DFT results

AgMgKSe2 in No. 12, Zn_Mg center, 1 in 6 by r2SCAN meta-GGA → unit-cell edge length a 6.176 angstrom, unit cell dimension b 14.16 angstrom, cell parameter along the c axis 6.304 angstrom, average bond length at the dopant site (4 nearest neighbors) 2.509 angstrom, relative variation of the volume per atom -0.612 %
SnIn2SrO6 in No. 146, neutral V_In center (site 2 of 2), 40-atom cell, from the pure elements by TM (remark: doubtful: it includes the strain energy of another functional's geometry) → defect formation energy 8.05 eV
Ni2Co2Pt3FePd2 in No. 107 by r2SCAN meta-GGA (remark: doubtful: it includes the strain energy of another functional's geometry) → heat of formation -0.09 eV atom⁻¹
VZr2Te6, neutral Vac_Te center (next to 1 V and 2 Zr) in a sheet, 27-atom cell by HISS (remark: doubtful) → total spin moment per cell 5.993 Bohr magnetons
alpha-UO3 (10-10) in No. 164, 9.8 Å film by HSE06 hybrid DFT → theoretical minimum direct energy gap 3.085 eV [experiment: bulk UO3 (P21): band gap = 2.17 eV (experimental value quoted from Idriss)]
half-Heusler ErAuSn in F-43m by DFT (PBEsol) → DOS near EF (about ±0.2 eV) 2.791 states/eV per atom, mean Fermi speed 0.705 10⁵ m/s, spin polarisation of the electronic states near the Fermi level -90.06 %, largest local magnetic moment (spin contribution) 2.588 Bohr magnetons
chalcopyrite InAgTe2, Y_Ag center, 1 in 8 by r2SCAN meta-GGA (remark: doubtful) → energy of substitution -0.75 eV
Ti3WC4 (100) in No. 139, 4.3 Å film by HSE06 hybrid DFT (remark: doubtful: it includes the strain energy of another functional's geometry) → surface formation energy 1.87 J m⁻²
Fe2PtNi in I4/mmm by EAM (force field) → GH 45.22 GPa, modulus of elasticity (Hill average) 124.8 GPa, single-crystal elastic constant C11 187.1 GPa, single-crystal elastic constant C12 164.1 GPa, single-crystal elastic constant C13 162.5 GPa, single-crystal elastic constant C33 213.7 GPa
SnCdPb2Se4 (11-20) in No. 160, 4.2 Å film by HSE12 → theoretical minimum direct energy gap 2.477 eV
SrAu2AgZn2 in P-3m1, (10-10) surface, 3.9 Å film by DFT-LDA → work function Φ 4.66 eV
rhombohedral Al3NdB4O12, neutral V_Al center, 40-atom cell, from the pure elements by DFT (PBEsol) → defect formation energy 11.81 eV